{"compound": "AgAu9In2", "space_group": "P4/mmm", "method": "r²SCAN", "average volume per atom [Å^3/atom]": 18.1}
{"compound": "In₀.₈₇₅Mo₀.₁₂₅P", "space_group": "F-43m", "system": "random substitutional alloy", "method": "r²SCAN+rVV10", "average volume per atom [Å^3/atom]": 24.9}
{"compound": "HgTeS (88.6% S)", "space_group": "F-43m", "system": "random substitutional alloy", "method": "r²SCAN+rVV10", "average volume per atom [Å^3/atom]": 26.5}
{"compound": "Ge0.625Cd0.375Se", "space_group": "Pnma", "system": "random alloy", "method": "r²SCAN+rVV10", "remark": "The cell didn't keep the structure that is given, since its atoms moved up to 3.0 Å from their sites and it was strained by 4%, so its values are those of a distorted form", "average volume per atom [Å^3/atom]": 25.1}
{"compound": "BaSr₂Ir", "space_group": "Cmcm", "method": "r²SCAN+rVV10", "average volume per atom [Å^3/atom]": 37.8}
{"compound": "Mn₀.₅Sc₀.₅Pd", "space_group": "P4/mmm", "system": "random substitutional alloy", "method": "r²SCAN", "average volume per atom [Å^3/atom]": 16.4}
{"compound": "Si(S₀.₁₁₁Se₀.₈₈₉)₂", "space_group": "Ibam", "system": "random substitutional alloy", "method": "r²SCAN+rVV10", "average volume per atom [Å^3/atom]": 27.6}
{"compound": "Bi8Te9", "space_group": "R-3m", "method": "r²SCAN+rVV10", "average volume per atom [Å^3/atom]": 35.0, "experiment": "volume = 34.02 Å³/atom (diffraction)"}